DFT results

We ran PBE+D3(BJ) on AlB5As6 (Amm2) and found that its E_f is 0.50 eV atom⁻¹. When MnNi3 (Pmmm) is calculated with MACE-MPA-0 (machine-learned potential), the V/N is 11.5 Å³/atom. When MnNi3 (Pm-3m) is measured, the volume is 11.60 Å³/atom (diffraction).